Calculated properties

compound  space group  system  theory  volume per atom [Å3/atom]  measured
nitratine (nitrate of soda)  -  -  MACE-MPA-0 (machine-learned potential)  13.3  volume 12.48 Å³/atom (293 K, diffraction)
antifluorite disodium selenide  Fm-3m  at 0.5 GPa  vdW-DF  27.3  Na2Se (Fm-3m) at ambient pressure: volume 26.31 Å³/atom (diffraction)
YAl2Si2  P-3m1  -  LDA  19.2  volume 20.06 Å³/atom (diffraction)
HfRh2In  Fm-3m  -  LDA  16.1  -